{"formula": "Cs₂OsO₄", "sg": "No. 122", "xc": "r2SCAN", "electronic permittivity": 2.56, "lowest optical vibration at Γ [cm⁻¹]": 36, "highest vibration at Γ, with the longitudinal shift [cm⁻¹]": 885}
{"formula": "TiSiTe", "sg": "P4/nmm", "xc": "r2SCAN+rVV10", "density [g/cm³]": 5.60, "energy above competing phases [meV/atom]": 7, "cohesive energy [eV/atom]": 4.77, "states at Fermi level [per eV per atom]": 0.32}
{"formula": "InTaF₆", "sg": "No. 148", "xc": "r2SCAN+rVV10", "net magnetic moment [μB/atom]": 0.00}
{"formula": "C14 ScMn₂", "sg": "No. 194", "case": "without spin polarization", "xc": "r2SCAN", "volume [Å³/atom]": 13.6}
{"formula": "CaYPd₄Au₂", "sg": "No. 123", "case": "wavelength: 633, thickness: 10", "xc": "r2SCAN", "chroma C*": 4, "share of sunlight that a flat surface absorbs [%]": 46, "transmittance of daylight through a film 10 nm thick [%]": 23, "width of the hyperbolic range of photon energy [eV]": 0.00, "contrast of the reflectance between polarisations at 633 nm [points]": 11}
{"formula": "K2NbO3F", "sg": "I4mm", "xc": "PBEsol", "net magnetic moment [μB/atom]": 0.00}
{"formula": "Ba₂PdTiO₅", "sg": "No. 123", "xc": "r2SCAN+rVV10", "volume [Å³/atom]": 14.0}
{"formula": "InTaSe2", "sg": "P63/mmc", "xc": "r2SCAN+rVV10", "calculated band gap [eV]": 0.00}
{"formula": "Hg₃AsS₄Cl", "sg": "No. 186", "case": "temperature: 300, bands: hse06, carriers: electrons, doping: 19", "xc": "strained cells' stresses (r2SCAN+rVV10)", "longitudinal modulus, as AMSET was given it [GPa]": 59}
{"formula": "AtO₃H", "sg": "No. 19", "xc": "r2SCAN+D4", "net magnetic moment [μB/atom]": 0.00}
{"formula": "Li₂CaRh", "sg": "No. 225", "xc": "r2SCAN", "volume [Å³/atom]": 17.1}
{"formula": "TiTa₂Se₆", "sg": "No. 162", "xc": "optB86b-vdW", "volume [Å³/atom]": 21.8}
{"formula": "BeRh₂O₄", "sg": "No. 62", "xc": "r2SCAN", "formation energy [eV/atom]": -1.51}
{"formula": "Fe₂PdCu", "sg": "No. 139", "xc": "r2SCAN", "density [g/cm³]": 9.13, "energy above competing phases [meV/atom]": 93, "cohesive energy [eV/atom]": 4.32, "states at Fermi level [per eV per atom]": 0.62}
{"formula": "Ca₂PdH₄", "sg": "No. 139", "xc": "r2SCAN+rVV10", "root-mean-square Fermi velocity [10⁵ m/s]": 8.52, "lowest plasma frequency of any direction [eV]": 3.20, "resistivity times mean free path [10⁻¹⁶ Ω m²]": 21.6, "resistivity times mean free path, along the best axis [10⁻¹⁶ Ω m²]": 17.7, "resistivity times mean free path, along the worst axis [10⁻¹⁶ Ω m²]": 37.9, "highest plasma frequency of any direction [eV]": 5.07}
{"formula": "CaAgSb", "sg": "P63mc", "xc": "r2SCAN", "calculated band gap [eV]": 0.41}
{"formula": "NaAlSiO4", "sg": "Pc", "experimental value": "NaAlSiO4 (nepheline, P63): formation enthalpy -497 kcal/mol (298 K)", "xc": "r2SCAN+rVV10", "formation energy [eV/atom]": -3.00}
{"formula": "hexagonal La₂O₂S", "experimental value": "formation enthalpy -1724 kJ/mol, or -3.573 eV/atom (powder, average of compiled experimental values)", "xc": "r2SCAN", "formation energy [eV/atom]": -3.44}
{"formula": "Li₂PbSn", "sg": "No. 139", "xc": "r2SCAN", "calculated band gap [eV]": 0.00}
{"formula": "LaRhP", "sg": "I41md", "xc": "PBEsol", "phonon-limited resistivity at 300 K along the best direction [μΩ cm]": 75.05, "ratio of the highest to the lowest resistivity by direction": 1.34, "resistivity at 300 K of a square wire 8 nm wide [μΩ cm]": 88.4}
{"formula": "IrGa3", "sg": "P42/mnm", "xc": "PBEsol", "net magnetic moment [μB/atom]": 0.00}
{"formula": "LuThNH₃", "sg": "No. 156", "xc": "isotropic Eliashberg theory in r2SCAN", "superconducting temperature by isotropic Eliashberg theory [K]": 24.8}
{"formula": "Th₃ScPb₃Bi", "sg": "No. 160", "xc": "r2SCAN", "volume [Å³/atom]": 32.4}
{"formula": "BaLa₂BeO₅", "sg": "No. 140", "xc": "r2SCAN", "remark": "without LO-TO splitting", "highest zone-center phonon frequency [cm-1]": 636}